## Al<sub>2</sub>GaCa<sub>3</sub>Sb [Imm2], (100) face, 6.5 Å film
DFT (PBE) results
vacuum work function: 3.5 eV

## Al<sub>4</sub>Cu<sub>2</sub>CoIr [Cmm2], neutral Ir vacancy, 32-atom cell, from the pure elements
PW91 results
remark: doubtful: it includes the strain energy of another functional's geometry
formation energy E<sub>f</sub>: 3.1 eV

## GaBP<sub>2</sub> [P-4m2], Fe at the Ga position, 1 in 8
DFT (PBE) results
cell parameter a: 3.439 angstrom
lattice constant c: 5.250 angstrom
⟨d⟩ from the doped site to its 4 NNs: 2.193 angstrom
change in average atomic volume: -2.419 %

## Ga<sub>3</sub>P<sub>2</sub>As [P3m1], (11-20) face, 5.8 Å film
DFT (PBEsol) results
electron affinity χ: 5.0 eV

## WTiCP [R3m], (11-20) face, 7.8 Å film
DFT (PBE) results
vacuum work function: 4.0 eV

## cubic K<sub>3</sub>Sb
DFT (PBEsol) results
cell parameter a: 8.398 angstrom
lab value: a = 8.493 Å (powder)

## ZnMgO<sub>2</sub> [Cm], neutral O vacancy (site 8 of 8), 32-atom cell, from the pure elements
DFT (PBE) results
formation energy E<sub>f</sub>: 4.2 eV

## CaFCl [P6<sub>3</sub>/mmc]
r2SCAN meta-GGA results
cell parameter a: 3.892 angstrom
lattice constant c: 8.261 angstrom

## PdSeS [P2<sub>1</sub>3]
r2SCAN meta-GGA results
remark: doubtful: the average over energy may be far from the value at the Fermi level itself, and can even change the other way
density of electronic states g(E) within roughly 0.4 eV on either side of the Fermi level: 0.536 states/eV per atom

## AlGaPSb [P3m1], neutral P vacancy, 36-atom cell, from the pure elements
DFT (PBEsol) results
remark: doubtful
formation energy E<sub>f</sub>: 2.1 eV

## AlScPAs [Pmn2<sub>1</sub>], (100) face, 6.1 Å film
DFT (PBE) results
VBM depth below vacuum: 4.7 eV

## NbTi<sub>5</sub>N<sub>6</sub> [C2/m], (100) face, 4.5 Å film
optB88-vdW results
vacuum work function: 3.6 eV

## In<sub>6</sub>PAs<sub>5</sub> [Pm]
DFT (PBEsol) results
formation energy from the elements: -0.2 eV per atom

## Hf<sub>2</sub>N<sub>2</sub>S [P6<sub>3</sub>/mmc], Si at the N position, 1 in 12
DFT (PBE) results
cell parameter a: 3.659 angstrom
lattice constant c: 12.87 angstrom
⟨d⟩ from the doped site to its 4 NNs: 2.531 angstrom
change in average atomic volume: 4.469 %

## Si<sub>3</sub>CGe<sub>2</sub> [Cm], neutral Si vacancy (next to 1 C), 30-atom cell
DFT (PBEsol) results
remark: doubtful: the result may have an error that comes from the set-up or the analysis
average displacement of first-nearest-neighbor atoms away from the defect site: 0.291 angstrom

## CrNbHfN<sub>3</sub> [P3m1], neutral Hf vacancy, 24-atom cell
r2SCAN meta-GGA results
remark: doubtful: the cells may differ in a second way, such as a distortion that only some of them made, so their differences needn't come from the stated change
density of electronic states g(E) within roughly 0.4 eV on either side of the Fermi level: 0.200 states/eV per atom
spin polarisation near the Fermi level: -19.93 %
net magnetic moment of the simulation cell (spin only): 10.09 μ_B
largest local spin magnetic moment μ<sub>spin</sub>: 2.310 μ_B